Simulation summary

DFT-HSE06 predicts that barium molybdenum tungsten oxide (Ba2MoWO8) (I-4, no. 82) (superlattice with 1/1 periodicity) has a computed E_g of 5.61 eV.
DFT-HSE06 predicts that platinum germanide (PtGe2) (Pnnm, no. 58) has a computed E_g of 0.00 eV. In experiments on it, the band gap is 0 eV (metallic, no gap).
GW (G0W0@PBE) predicts that NaLiB2C2 (P-3m1) (1 + 1 superlattice) has a computed E_g of 1.79 eV.
DFT-HSE06 gives a sheet of SnAt2 a computed E_g of 2.14 eV.
WC gives LiBC (P6_3/mmc, no. 194) a computed E_g of 0.81 eV.
optB88-vdW predicts that 1T-PdSe2 has a computed E_g of 0.00 eV. When PdSe2 (layered pentagonal, Pbca) is measured, the band gap is 0.5 eV (optical transmission and reflection).
SOGGA11 gives the Ca-Ir-In compound Ca2Ir2In (Immm, no. 71) a computed E_g of 0.00 eV.
DFT-HSE06 gives Pb2Sn2TeSSe2 (Cm, no. 8) (superlattice with 2/2 periodicity) a computed E_g of 0.78 eV.
r2SCAN0 gives Rb2ZrI3Br3 (R3m, no. 160) (superlattice with 1/1 periodicity) a computed E_g of 3.93 eV.
r2SCAN-L predicts that the Sn-Au compound SnAu (P6/mmm, no. 191) (superlattice with 4/4 periodicity) has a computed E_g of 0.00 eV. In the lab, SnAu (B8_1, P63/mmc) shows a band gap of 0 eV (a metal, no gap).
DFT-HSE06 gives CoSnPb (P4/mbm) (1 + 1 superlattice) a computed E_g of 0.00 eV.
rSCAN gives vanadium cobalt silicide (VCoSi) (P6_3/mmc, no. 194) a computed E_g of 0.00 eV.
DFT-HSE06 predicts that indium sulfide (InS) (Fm-3m, no. 225) has a computed E_g of 0.00 eV. Experimentally, InS (Pnnm) has a band gap of 1.9 eV (single crystal, 300 K, optical measurements).
DFT-HSE06 gives a 2D form of Mn2SSe2 (two monolayers stacked with a 180° twist, selenium above sulfur) a computed E_g of 0.00 eV.
HISS predicts that a 2D form of magnesium gallium sulfide (Mg2Ga2S5) has a computed E_g of 3.08 eV.
DFT-PBEsol gives SrPtSn2Ge (I4mm) a computed E_g of 0.00 eV.
OFR2 predicts that the Ba-Ca-Au-Ga compound BaCaAu6Ga2 (P4mm, no. 99) (superlattice with 2/2 periodicity) has a computed E_g of 0.00 eV.
DFT-HSE06 predicts that BaCaCuZn4Ge3 (P-4m2, no. 115) (superlattice with 2/2 periodicity) has a computed E_g of 0.00 eV.
BEEF-vdW predicts that zirconium vanadium telluride (ZrVTe4) (P-3m1, no. 164) (superlattice with 2/2 periodicity) has a computed E_g of 0.00 eV.
SCAN+rVV10 gives the Ag-Pt-Au compound Ag4PtAu (P-3m1, no. 164) (superlattice with 1/1 periodicity) a computed E_g of 0.00 eV.
PBEsol+DMFT predicts that the W-Rh-Ag compound W2RhAg (P4/mmm, no. 123) has a computed E_g of 0.00 eV.
HSE12s predicts that a sheet of ZnSnO3 (two layers, parallel, O over a deeper O) has a computed E_g of 0.41 eV.
DFT-HSE06 predicts that the Ti-Cu compound TiCu2 (P6/mmm, no. 191) has a computed E_g of 0.00 eV.
DFT-HSE06 gives ZnSiSb2 (I-42d, no. 122) a computed E_g of 1.18 eV.
r2SCANh predicts that wurtzite-derived Zn2PN3 has a computed E_g of 3.96 eV. Experimentally, it has a band gap of 4.2 eV (powder, N K-edge X-ray emission and absorption spectroscopy).
evGW0@r2SCAN predicts that lanthanum yttrium aluminum oxide (LaYAl2O6) (P4/mmm, no. 123) (superlattice with 1/1 periodicity) has a computed E_g of 5.00 eV.
DFT-HSE06 predicts that nickel oxide (NiO) (P4_2/mmc, no. 131) has a computed E_g of 2.31 eV. Experimentally, NiO (rocksalt, Fm-3m) has a band gap of 4.2 eV.
DFT-HSE06 gives chalcopyrite CuGaSe2 a computed E_g of 1.38 eV. Experiment gives it a band gap of 1.64 eV (chalcopyrite, direct).
GW (G0W0@r2SCAN) gives chalcopyrite CuBSe2 (I-42d, no. 122) a computed E_g of 2.10 eV.
TM predicts that AmOBr (P4/nmm, no. 129) (remark: doubtful) has a computed E_g of 0.00 eV.
SCAN gives barium silver antimonide (BaAg2Sb2) (I4/mmm, no. 139) a computed E_g of 0.00 eV.
HSE12s gives the Ti-Pt compound Ti3Pt (Pm-3m, no. 221) a computed E_g of 0.00 eV. In experiments on Ti3Pt (Pm-3n), the band gap is 0 eV (a metal, no gap).